First-principles data

LDA (VWN) predicts that a 2D sheet of ordered W₀.₅Mo₀.₅Se₂ (remark: doubtful: the gap is so narrow that the bands may be crossed or inverted) has a computed E_gap of 0.04 eV. PBEsol+D3(BJ) gives trigonal Se ([0001] axis strained uniaxially by +1%) a computed E_gap of 0.23 eV. In the lab, unstrained Se (P3121) shows a band gap of 1.8 eV (298 K). GW (G0W0 from PBE) predicts that ordered GeS₀.₅Se₀.₅ (P2₁/m) (uniaxial ε_[010] = +1.5%, ε⊥ = 0) has a computed E_gap of 1.39 eV. As measured, unstrained GeS0.5Se0.5 (alloy, Pnma) has a band gap of 1.38 eV (polarised absorption and photoreflectance). PBE0 gives Rb₆AuCuO₂ (P6̄m2) (biaxial ε∥ = +3.6%, (0001) plane) a computed E_gap of 2.60 eV. DFT-HSE06 predicts that HfTi3O8 (C2/m) (+3.6% biaxial strain in the (001) plane) has a computed E_gap of 3.27 eV. DFT-HSE06 gives wurtzite AlP (P63mc) a computed E_gap of 2.86 eV. Experiment gives AlP (F-43m) a band gap of 2.45 eV (300 K, indirect absorption edge). GFN1-xTB (tight binding) gives GeSi3C (Cm) (+3% biaxial strain in the (001) plane, other dimensions held) a computed E_gap of 0.00 eV. GW (G0W0 from PBE) predicts that Mg₂ZnO₃ (P3̄m1) has a computed E_gap of 5.06 eV. DFT (LDA) predicts that Cd₂MnO₄ (Fmmm) (at a pressure of 7.5 GPa) has a computed E_gap of 0.00 eV. DFT-PBE predicts that a 2D sheet of ordered Hf₀.₄Zr₀.₆S₂ (biaxial in-plane strain ε = +1.2%) has a computed E_gap of 1.33 eV. DFT-HSE06 predicts that ordered TlCdCl₁.₅I₁.₅ (P4̄m2) has a computed E_gap of 1.53 eV. PBE+D3(BJ) predicts that ordered SnSSe₀.₇₅Te₀.₂₅ (P3m1) ([112̄0] axis strained uniaxially by -1%) has a computed E_gap of 0.00 eV.